First-principles data

formula & symmetry & measured & method & volume [Å³/atom] \\
\hline
Li2B4O7 & I41cd & volume = 8.89 Å³/atom (diffraction) & BEEF-vdW & 9.6 \\
B2 YMg & - & volume = 27.37 Å³/atom (diffraction) & PBEsol & 26.6 \\
monoclinic double perovskite Sr$_{2}$InNbO$_{6}$ & - & volume = 13.36 Å³/atom (diffraction) & HSE06+D3 & 13.0 \\
Ti$_{2}$CS & P6$_{3}$/mmc & volume = 12.49 Å³/atom (diffraction) & vdW-DF3-opt2 & 12.3 \\
strontium magnesium tetrafluoride (SrMgF$_{4}$) & P2$_{1}$ & volume = 13.20 Å³/atom (150 K, diffraction) & vdW-DF-cx & 13.4 \\
FeB-type manganese monoboride & Pnma & volume = 8.59 Å³/atom (300 K, diffraction) & LAK & 8.8 \\
orthorhombic bixbyite manganic oxide & - & volume = 10.44 Å³/atom (diffraction) & PBE0 & 10.4 \\
Cs$_{2}$CdSn$_{3}$Se$_{8}$ & P2$_{1}$2$_{1}$2$_{1}$ & volume = 33.44 Å³/atom (293 K, diffraction) & LAK & 36.5 \\